Simulation summary

PBEsol gives NaMgAs (F-43m) a calculated minimum vertical band gap of 0.895 eV.
HSE06 gives SrGeSeO6 (P312) (on the lattice of SrGeTeO6) a calculated minimum vertical band gap of 4.119 eV.
HSE06 gives pyrite-type SiO2 (Pa-3) (at 6 GPa) a calculated minimum vertical band gap of 6.929 eV. When SiO2 (P42/mnm) at ambient pressure is measured, the optical gap is 8.75 eV (single crystal, 290 K, optical absorption threshold).
r2SCAN+D3(BJ) gives BiAl4AsSb2 (R3m, no. 160) a calculated minimum vertical band gap of 0.358 eV.
HSE06 predicts that CsAgOsO4 (I-4) has a calculated minimum vertical band gap of 1.976 eV.
HSE06 gives Ba2LaTaO6 (C2/m) (at 10 GPa) a calculated minimum vertical band gap of 5.332 eV.
GLLB-SC predicts that yttrium fluoroselenide (YSeF) (P6_3mc, no. 186) has a calculated minimum vertical band gap of 4.780 eV.
evGW0@r2SCAN gives Mo3WSSe7 (P3m1, no. 156) (P = 3 GPa) a calculated minimum vertical band gap of 1.490 eV.
PBEsol predicts that Ca2SrBaP2O (I4mm, no. 107) (+1% [001] uniaxial strain) has a calculated minimum vertical band gap of 0.687 eV.
HSE06+D3 gives 1T-tin(IV) selenide (P-3m1, no. 164) (+1.5% shear deformation between [11-20] and [1-100]) a calculated minimum vertical band gap of 1.948 eV, an energy difference ΔE with respect to the unstrained lattice of 0.743 meV per atom and a shear stress of 0.597 GPa. Experiment gives unstrained SnSe2 (CdI2 type, P-3m1) a smallest direct gap of 1.62 eV (single crystal, 300 K, forbidden direct transitions, optical absorption edge).
HSE06 predicts that Zn3CdTe4 (P3m1, no. 156) has a calculated minimum vertical band gap of 1.843 eV.
PBEsol predicts that CdPb4STe4 (R3m, no. 160) (+3.6% shear deformation between [11-20] and [1-100]) has a calculated minimum vertical band gap of 0.557 eV.
HSE06 gives diamond-cubic germanium a calculated minimum vertical band gap of 0.834 eV.
PBEsol gives Cd3BeSe4 (I-42m, no. 121) a calculated minimum vertical band gap of 1.045 eV.
HSE06 predicts that Be2SSe (I-42d, no. 122) (P = 12 GPa) has a calculated minimum vertical band gap of 3.448 eV.
LDA gives calcium peroxide (CaO2) (Immm, no. 71) a calculated minimum vertical band gap of 2.243 eV.
HSE06 predicts that B2Al4P5As (P3m1, no. 156) has a calculated minimum vertical band gap of 1.502 eV.
MS2 predicts that SrNaAs (F-43m, no. 216) has a calculated minimum vertical band gap of 1.883 eV.
PBEsol0+SOC predicts that Zn4BeTe5 (I-4m2, no. 119) has a calculated minimum vertical band gap of 2.811 eV.
HISS gives Cu2SnS3 (Imm2) (-1% biaxial strain in the (001) plane) (remark: doubtful) a calculated minimum vertical band gap of 1.187 eV.
rSCAN gives AlInCu2Se4 (I-4, no. 82) (biaxial ε_∥ = -0.75%, (001) plane) a calculated minimum vertical band gap of 0.707 eV.
r2SCAN+D3(BJ) predicts that Cd3BeTe3Se (R3m, no. 160) has a calculated minimum vertical band gap of 1.554 eV.
HSE06 predicts that rock-salt PbSe (Fm-3m) (+1% biaxial strain in the (110) plane) has a calculated minimum vertical band gap of 0.752 eV. As measured, unstrained PbSe (rocksalt, Fm-3m) has a smallest direct gap of 0.29 eV (300 K).
HSE12 predicts that alpha-calcium hydride has a calculated minimum vertical band gap of 5.287 eV.
r2SCAN predicts that Zn3Sr2BaO6 (C2, no. 5) (P = 1.5 GPa) has a calculated minimum vertical band gap of 2.802 eV.
r2SCAN gives Zn3HgTe4 (Amm2, no. 38) a calculated minimum vertical band gap of 0.947 eV.
r2SCANh+SOC predicts that SnCaS3 (R-3c, no. 167) has a calculated minimum vertical band gap of 1.215 eV. Experimentally, SnCaS3 (orthorhombic, Pnma) has a band gap of 1.72 eV (film).
LDA gives BiCoTi (F-43m, no. 216) a calculated minimum vertical band gap of 1.679 eV.
HSE06 predicts that KTlS3 (Cmc21) has a calculated minimum vertical band gap of 1.819 eV.
DD-PBE0 gives Ru3Ti2P2 (R3m, no. 160) a calculated minimum vertical band gap of 1.083 eV.
vdW-DF-C09 predicts that PbIn2Cl6 (R3, no. 146) has a calculated minimum vertical band gap of 2.530 eV.
SG4 predicts that Sc2GaN3 (Immm) (-1.2% biaxial strain in the (001) plane) has a calculated minimum vertical band gap of 1.492 eV.